Simulation summary

γ-TiAl (P4/mmm) by revPBE => net spin moment 0.00 Bohr magnetons per atom
MoOCl₂ (molybdenum oxydichloride) (C2/m) by RPBE (remark: it relaxed far from the starting structure) => net spin moment 0.00 Bohr magnetons per atom
Mn15Si26 (I-42d) by PBE0 (remark: in its own antiferromagnetic order) => net spin moment 0.00 Bohr magnetons per atom
USi₂ (uranium disilicide) (I4₁/amd) by HSE06+D3 => net spin moment 0.84 Bohr magnetons per atom
GdScO₃ (gadolinium scandate) (Pnma) by vdW-DF-cx (remark: in its own antiferromagnetic order) => net spin moment 0.00 Bohr magnetons per atom
EuIr2Si2 (I4/mmm) by B3LYP => net spin moment 1.39 Bohr magnetons per atom
NbCo3 (P63mc) by r²SCAN+D4 => net spin moment 1.20 Bohr magnetons per atom; vs experiment: NbCo3 (C15, Fd-3m): saturation moment per atom 0.128 μB
BaMnF4 (Cmc21) by AM05 (remark: in its own antiferromagnetic order) => net spin moment 0.00 Bohr magnetons per atom
La₄Ni₃O₁₀ (La4310) (Cmce) by AM05 => net spin moment 0.00 Bohr magnetons per atom
IrSi₃ (iridium trisilicide) (P6₃mc) by vdW-DF-cx => net spin moment 0.00 Bohr magnetons per atom
9R-BaRuO3 (R-3m) by rev-vdW-DF2 (remark: in its own antiferromagnetic order) => net spin moment 0.00 Bohr magnetons per atom; vs experiment: BaRuO3 (3C cubic perovskite, Pm-3m): saturation moment per atom 0.16 μB
312 MAX phase Ti₃GeC₂ by HSEsol => net spin moment 0.00 Bohr magnetons per atom
CeIr2 (Fd-3m) by r²SCAN+rVV10 => net spin moment 0.10 Bohr magnetons per atom
full-Heusler GaTiCo₂ by LAK (remark: in its own antiferromagnetic order) => net spin moment 0.00 Bohr magnetons per atom; vs experiment: net moment 0.188 μB/atom
L12 uranium trialuminide by r²SCAN+D3 (remark: in its own antiferromagnetic order) => net spin moment 0.00 Bohr magnetons per atom
γ-Ni₃₁Si₁₂ by vdW-DF3-opt2 => net spin moment 0.00 Bohr magnetons per atom
tetragonal dimanganese antimonide by vdW-DF3-opt2 => net spin moment 0.49 Bohr magnetons per atom; vs experiment: saturation moment per atom 0.553 μB (polycrystal, SQUID magnetometry)
TiAu2 (I4/mmm) by r²SCANh (remark: in its own antiferromagnetic order) => net spin moment 0.00 Bohr magnetons per atom
full-Heusler MnRu₂Ge by LAK (remark: in its own antiferromagnetic order) => net spin moment 0.00 Bohr magnetons per atom
EuKGeS₄ (P2₁) by r²SCANh => net spin moment 0.86 Bohr magnetons per atom
VMoO₅ (vanadyl molybdate) (P4/n) by MS2 (remark: in its own antiferromagnetic order) => net spin moment 0.00 Bohr magnetons per atom
D022 vanadium trialuminide (I4/mmm) by optB86b-vdW => net spin moment 0.00 Bohr magnetons per atom
CdCeCsSe₃ (Cmcm) by r²SCANh (remark: in its own antiferromagnetic order) => net spin moment 0.00 Bohr magnetons per atom
TiOCl (titanium(III) oxychloride) (Pmmn) by r²SCAN0 (remark: in its own antiferromagnetic order) => net spin moment 0.00 Bohr magnetons per atom